First-principles data

At the r2SCAN-L level, Mg3Nb2Se8 (C2/m) (remark: doubtful) shows a directionally averaged hole effective mass (harmonic mean) of 1.049 m0.
According to LDA, rhombohedral CdTiO3 (pressurized to 6 GPa) has a calculated electronic band gap of 3.10 eV. Experimentally, CdTiO3 (R-3) has a band gap of 4.0 eV (film, 151.04 nm, UV-Vis transmission).